- BiSbSTe2 [R3m]: PBE+D3(BJ) volume 29.6 Å³/atom
- MgCuO3 [R-3]: DFT-PBE volume 10.1 Å³/atom
- Pt6GeTa [P4/mmm], under 1.5 GPa: DFT-PBEsol volume 15.2 Å³/atom
- MgZnHF3 [Cmcm]: SevenNet-0 (machine-learned potential) volume 11.5 Å³/atom
- Ag2Cu2OS [Cmm2]: DFT-PBE volume 19.1 Å³/atom
- pyrochlore Sb2Pb2O7: SevenNet-0 (machine-learned potential) volume 14.5 Å³/atom; vs experiment: volume = 12.78 Å³/atom (diffraction)
- ZrW5N6 [P-31m]: DFT-PBE volume 10.5 Å³/atom
- TiWO5 [Amm2]: DFT-PBEsol volume 12.9 Å³/atom
- ThCr2Si2-type LaPd2As2: PET-OMAD-S (machine-learned potential) volume 19.1 Å³/atom
- TiO2 [P3_221], biaxial ε∥ = -1.5%, (0001) plane: DFT-PBEsol volume 19.5 Å³/atom; vs experiment: unstrained TiO2 (P42/mnm): volume = 10.39 Å³/atom (300 K, diffraction)
- ordered Cd0.8Hg0.2Se [I-4m2], biaxial ε∥ = +2%, (100) plane: DFT-PBEsol volume 29.0 Å³/atom
- SnGeSc2Te5 [R3m]: optB88-vdW volume 31.7 Å³/atom
- PdCo3Si2 [P-3m1], under 3 GPa: SevenNet-0 (machine-learned potential) volume 11.6 Å³/atom
- RuCo2NiSi8 [Cmmm], biaxial ε∥ = -2%, (001) plane: GFN1-xTB (tight binding) (remark: doubtful: it relaxed to a cell whose proportions differ from the given one's by over 8%) volume 14.5 Å³/atom
- FeNi2 [I4/mmm], biaxial ε∥ = +2.4%, (001) plane: DFT-PBEsol volume 10.9 Å³/atom
- NaZn2 [P6/mmm]: revPBE volume 19.4 Å³/atom
- ordered In0.5Al0.5P [Pmn2_1]: RPBE+D3 volume 23.2 Å³/atom
- PbHgS2 [R-3m], at 8 GPa: DFT-r2SCAN volume 21.5 Å³/atom
- GeBiSbTe4 [I-4m2]: DFT (LDA) volume 31.2 Å³/atom
- Y2GaVO7 [Cm], uniaxial strain ε = -0.75% along [010]: SevenNet-l3i5 (machine-learned potential) volume 14.9 Å³/atom
- ErNiGe3 [Cmmm]: DFT-PBE volume 18.0 Å³/atom
- Ru2NbVN4 [Cm], +1.2% biaxial strain in the (001) plane: DFT-PBE volume 10.2 Å³/atom
- BAl2AsSb2 [Cm]: MACE-MPA-0 (machine-learned potential) volume 23.5 Å³/atom
- MnFeTe2 [P-3m1]: MACE-MPA-0 (machine-learned potential) volume 20.8 Å³/atom
- CuAu-ordered Ga0.5Al0.5N, biaxial ε∥ = +3%, (110) plane: PET-OMat-S (machine-learned potential) volume 11.5 Å³/atom
- RuCo [R-3m]: DFT (LDA) (remark: doubtful) volume 11.5 Å³/atom
- 2H-SnS2 [P-3m1], biaxial ε∥ = -2.4%, (0001) plane: DFT (LDA) volume 20.9 Å³/atom
- Nb4TaC2N3 [P-6m2]: DFT-PBE volume 11.2 Å³/atom
- Mg3CuO4 [Pm-3m], biaxial ε∥ = +1%, (001) plane: DFT-PBEsol volume 9.4 Å³/atom
- In4P2AsSb [Pmm2]: SevenNet-l3i5 (machine-learned potential) volume 29.6 Å³/atom
- Ir2NiSi6 [Immm]: MACE-MPA-0 (machine-learned potential) volume 14.9 Å³/atom
- Zr2Ta2Si3Ge [Pm]: DFT-PBE volume 17.4 Å³/atom